First-principles data

compound & space group & case & method & result & measured \\
\hline
tetragonal SrMnSn & No. 129 & at 0.5 GPa & CHGNet 0.3.0 (machine-learned potential) & average volume per atom 27.7 Å3/atom & SrMnSn (P4/nmm) at ambient pressure: volume = 27.89 Å³/atom (diffraction) \\
trigonal SnHfWS6 & No. 156 & - & HSE06 & N(E) within ~0.2 eV of EF 0.117 states/eV per atom & - \\